First-principles data

Within r2SCAN, a (100) slab of CoCu₄Pt₂ (space group Immm) (4.0 Å slab) is found to have a magnetic moment of 0.41 μB per atom.
Within r2SCAN, the Zn_Al defect (3-fold site) in Al₃C₃Y (space group P6₃/mmc) (substituted fraction x = 1/24) is found to have a calculated widest gap near the Fermi level of 0.333 eV and a calculated gap between filled and empty levels of 0.000 eV.
Within HSE06, the Fe_Rh defect (next to 5 Pt and 7 Rh) in Pt₅Rh₇ (space group C2/m) (substituted fraction x = 1/21) is found to have a density of states within about 0.4 eV of the Fermi level of 0.596 states/eV per atom, a spin polarisation near the Fermi level of -35.86 %, a net spin moment of the cell of 39.61 μB and a largest spin moment on one atom of 3.685 μB.
The V_Pd (q = 0) defect in PdScSi (space group P31m) (27-atom supercell) was studied in r2SCAN+SOC, where its density of states within about 0.4 eV of the Fermi level equals 0.503 states/eV per atom.
When MgP2Si (I-42d) is measured, the band gap is 2.34 eV (chalcopyrite, UV-vis-NIR transmittance). chalcopyrite MgP₂Si was studied in evGW@r2SCAN, where its calculated widest gap near the Fermi level equals 2.069 eV and its calculated gap between filled and empty levels equals 2.069 eV.
Within HSE06, IrN2 (space group P21/c) (remark: doubtful: it includes the strain energy of another functional's geometry) is found to have a formation energy of 0.34 eV per atom.
A (010) slab of AlIn₂P₃ (space group Cmc2₁) (10.5 Å slab) was studied in HSE12s, where its calculated smallest direct gap equals 2.086 eV.
Within r2SCAN+rVV10, the Cr_Cd defect in wurtzite-stannite CdCu₂S₄Si (substituted fraction x = 1/4) is found to have a net spin moment of the cell of 4 μB and a largest spin moment on one atom of 3.513 μB.
Within r2SCAN, the Si_Al defect (site 3 of 4) in Al₈Ca₃Y (space group P3m1) (substituted fraction x = 1/24) is found to have a substitution energy of 0.04 eV.
A neutral Ta vacancy in Hf3Ta2NbC6 (space group P-1) (24-atom cell, from the pure elements) was studied in HSE06 (remark: doubtful: it includes the strain energy of another functional's geometry), where its formation energy equals 7.48 eV.
A (112̄0) slab of C₄Mo₂TaW (space group P3m1) (4.4 Å slab) was studied in r2SCAN+SOC, where its density of states within about 0.2 eV of the Fermi level equals 0.551 states/eV per atom.
A neutral Ni-on-Si antisite (site 2 of 2) in HfTi3Ni4Si4 (space group P-43m) (24-atom cell, from the pure elements) was studied in vdW-DF-C09 (remark: doubtful: it includes the strain energy of another functional's geometry), where its formation energy equals 3.37 eV.
Within PET-OMat-S (machine-learned potential), a (010) slab of ordered Hf₀.₂₅Ti₀.₇₅Si (space group Pmc2₁) (10.1 Å slab) is found to have a surface energy of 2.26 J/m².
Within MACE-MPA-0 (machine-learned potential), Hf2ZrTiSi8 (space group C222) is found to have a shear modulus (Hill average) of 86.04 GPa, a Young's modulus (Hill average) of 215.0 GPa and a Poisson's ratio (Hill average) of 0.249.
Within LDA, the V_Ti (q = 0) defect (site 2 of 3) in Ni₂P₃Ti₄ (space group Amm2) (36-atom supercell) is found to have a density of states within about 0.4 eV of the Fermi level of 0.677 states/eV per atom.
A neutral Rh vacancy in Nb4Rh (space group R-3m) (35-atom cell) was studied in PBEsol, where its density of states within about 0.4 eV of the Fermi level equals 0.934 states/eV per atom.
Within r2SCAN, Te₁₂Th₇ (space group P6̄) is found to have a density of states within about 0.4 eV of the Fermi level of 0.388 states/eV per atom.
Within HSE06, a (100) slab of Cu₅Ge (space group C2/m) (15.3 Å slab) is found to have a calculated band gap of 0.00 eV.
W8SiSe15 (space group P3m1) was studied in r2SCAN+rVV10, where its lattice constant a equals 6.643 Å and its lattice constant c equals 12.97 Å.
H₅MgRb₃ (space group I4/mcm) was studied in r2SCAN+D3(BJ), where its calculated widest gap near the Fermi level equals 3.440 eV and its calculated gap between filled and empty levels equals 3.440 eV.
Ca₂InIr₂Sn₃ (space group Cm) was studied in HSE06, where its calculated band gap equals 0.00 eV.
The Co_Cu defect in Cu₂GeTe₃ (space group Cm) (substituted fraction x = 1/10) was studied in r2SCAN, where its lattice constant a equals 7.316 Å, its lattice constant b equals 12.66 Å, its lattice constant c equals 4.294 Å, its mean distance from the doped site to its 4 nearest neighbours equals 2.544 Å and its change in volume per atom equals 0.120 %.
Within MACE-MPA-0 (machine-learned potential), ZrTiPt2Si2 (space group Pmc21) is found to have a shear modulus (Hill average) of 93.11 GPa, a Young's modulus (Hill average) of 240.4 GPa, a Poisson's ratio (Hill average) of 0.291, a longitudinal speed of sound in a polycrystal of 5.557 km/s, a transverse speed of sound in a polycrystal of 3.017 km/s and an elastic Debye temperature of 399.0 K.
Within PET-OMat-S (machine-learned potential), Co₄Ir (space group I4/m) is found to have a bulk modulus of 135 GPa.
The Al_Mn defect in AsCsMn (space group P4/nmm) (substituted fraction x = 1/8) was studied in PBEsol (remark: doubtful: the cell's symmetry or starting geometry may have kept it from a lower structure), where its lattice constant a equals 4.128 Å, its lattice constant c equals 12.49 Å and its change in volume per atom equals 2.320 %.
The (100) surface of LaRhGeO (space group P4/nmm) (4.1 Å film) was studied in PBEsol+DMFT, where its largest lasting moment of a d shell in the paramagnet equals 0.025 μB and its largest instantaneous moment of a d shell equals 1.153 μB.
Within PBEsol, Sc2Ge2Se5 (space group Cm) is found to have a formation energy of -1.03 eV per atom.
Within vdW-DF2, a (110) slab of CoIn₂Sc₃ (space group P4/mmm) (6.7 Å slab) is found to have a density of states within about 0.2 eV of the Fermi level of 1.054 states/eV per atom, a spin polarisation near the Fermi level of 0.86 % and a largest spin moment on one atom of 0.980 μB.
A (110) slab of Hf₃NiRu₂ (space group P4/mmm) (9.0 Å slab) was studied in PBEsol, where its surface energy equals 2.17 J/m².
A (100) slab of Co₂Fe₃Pt₄ (space group C2/m) (7.9 Å slab) was studied in PBEsol, where its work function equals 4.57 eV.
As measured, Ni3O8V2 (Cmce) has an ordered moment of 2.28 μB (single crystal, for Ni, 0.1 K, single-crystal neutron diffraction). Within SOGGA11, kagome-staircase Ni₃O₈V₂ is found to have a largest spin moment on one atom of 1.528 μB.
Within r2SCAN, the Re_Zn defect in cubic SZn (25% Re-doped) (remark: doubtful: the moment doesn't fit the electron count, so bands are partly filled on this k-mesh) is found to have a net spin moment of the cell of 0.800 μB and a largest spin moment on one atom of 0.489 μB.